[r2SCAN] Ti7FeCo5 (space group Cm) (remark: doubtful): formation energy from the elements = -0.23 eV atom⁻¹
[r2SCAN] BaPd6Sb4 (space group P-6m2), neutral Sb on the Pd site (11-fold site), simulation box of 33 atoms: electronic density of states near the Fermi level (within about 0.4 eV) = 0.407 states/eV per atom
[vdW-DF2] AgAl7 (space group R-3m), substitutional Ga impurity at the Al site (site 1 of 4), 1/28 substitution: electronic density of states near the Fermi level (within about 0.4 eV) = 0.359 states/eV per atom
[r2SCAN] In4Al2P2SbAs3 (space group Pm): absorption edge at α = 10 μm⁻¹ = 2.154 eV, power reflection coefficient at 589 nm = 34.82 %, RI at 589 nm = 3.832, extinction coefficient at 589 nm = 0.411, RI at 193 nm = 1.224, extinction coefficient at 193 nm = 2.519
[PBEsol+DMFT] MoSi2 (space group Pnma): highest long-lived on-site d-electron moment in the paramagnetic (PM) phase = 0.000 Bohr magnetons, maximum short-time (τ = 0) d-shell moment = 1.684 Bohr magnetons
[r²SCAN+rVV10] Mn2SSe2 (space group R-3m): magnetic moment per atom = 1.60 Bohr magnetons per atom
[LDA] Ca2PtAs2, (001)-oriented slab, approximately 10 Å thick, indexed in the ordered unit cell, with P on the outermost As sites: electronic density of states near the Fermi level (within about 0.2 eV) = 0.591 states/eV per atom
[r2SCAN] Y5HfN6 (space group C2/m): cell volume per atom = 14.0 A^3/atom
[BEEF-vdW] YbCu2 (space group P6_3/mmc) (remark: doubtful: the average over energy may be far from the value at the Fermi level itself, and can even change the other way): electronic density of states near the Fermi level (within about 0.4 eV) = 0.486 states/eV per atom
[PBEsol] Sr2Ag4BiSb3 (space group C222), substitutional Ga impurity at the Sb site (4-fold site), 1/9 substitution (remark: doubtful): substitutional energy = 0.30 eV
[MACE-MPA-0 (machine-learned potential)] ScNi (space group Pm-3m): cell volume per atom = 16.0 A^3/atom [experimental value: volume = 15.94 Å³/atom (diffraction)]
[vdW-DF2] Zn5SeTe4 (space group I-4m2), (100)-oriented surface, film thickness 4.2 Å: theoretical energy gap = 1.67 eV
[r²SCAN+SOC] Ge3C2 (space group Imm2), (110)-oriented surface, film thickness 4.9 Å: electronic density of states near the Fermi level (within about 0.2 eV) = 0.237 states/eV per atom
[vdW-DF-cx] LuNbO4 (space group C2/m), (001)-oriented surface, film thickness 20.2 Å (remark: doubtful: it includes the strain energy of another functional's geometry): surface formation energy = 1.23 J/m^2
[HISS] SrIrNiSb2 (space group P4/nmm), (100) surface, 6.8 Å film: theoretical energy gap = 0.00 eV
[HSE06] InGaBAs3 (space group Imm2), substitutional Sn impurity at the In site, 1/5 substitution: theoretical widest band gap in the vicinity of the Fermi level = 0.575 eV, theoretical highest occupied to lowest unoccupied eigenvalue gap = 0.000 eV